Simulation summary

- Sn5Ge4Si (Imm2), at 6 GPa: r2SCAN longest Sn bond length in the first coordination shell 2.703 Å, volumetric strain -8.502 %
- InHf4ZnC2 (P-6m2): r2SCAN formation energy from the elements -0.74 eV atom⁻¹
- AgPdHf2 (P4/mmm): r2SCAN formation energy from the elements -0.25 eV atom⁻¹
- tetragonal SrTiO3 (I4/mcm): HSE06 calculated minimum vertical band gap 3.374 eV [observed: band gap 3.26 eV (perovskite, single crystal, 3 K, optical absorption)]
- FePdCu2 (P4mm), +1% uniaxial strain along [100]: MGGAC total magnetic moment per atom 0.84 μ_B/atom
- AuPt2Hf (I4/mmm), biaxially strained by -1% in the (001) plane: r2SCAN εzz (z normal to the (001) plane) 1.113 %
- TlNi5 (Cmmm): HISS (remark: doubtful: the cell isn't fully relaxed) total magnetic moment per atom 0.80 μ_B/atom
- CsRbBr2F2 (I4mm): HSE06 (remark: without LO-TO splitting) highest Γ-point phonon frequency 288 cm-1
- tin dioxide (SnO2) (Cc): PBEsol formation energy from the elements -1.31 eV atom⁻¹ [observed: SnO2 (rutile, P42/mnm): formation enthalpy -138.8 kcal/mol]
- Ga2Co (P4/mmm): rev-vdW-DF2 mean density of states in a window of roughly ±0.2 eV centred on EF 0.555 states/eV per atom, ⟨vF⟩ 5.230 10⁵ m/s, arithmetic mean of the Voigt and Reuss shear moduli 65.84 GPa, E_VRH 168.0 GPa, elastic tensor component C11 241.2 GPa, elastic tensor component C12 28.94 GPa
- TeSeO6 (R-3), uniaxial [0001] strain of +2.4%: r2SCAN+D3(BJ)-ATM lowest Γ-point phonon frequency excluding acoustic modes (imaginary reported as negative) 227.5 cm-1, average high-frequency dielectric constant 5.473, zero-frequency electronic refractive index (directional average) 2.339
- Cd4HgS5 (I-4m2): PBEsol electron effective mass m* 0.08 mₑ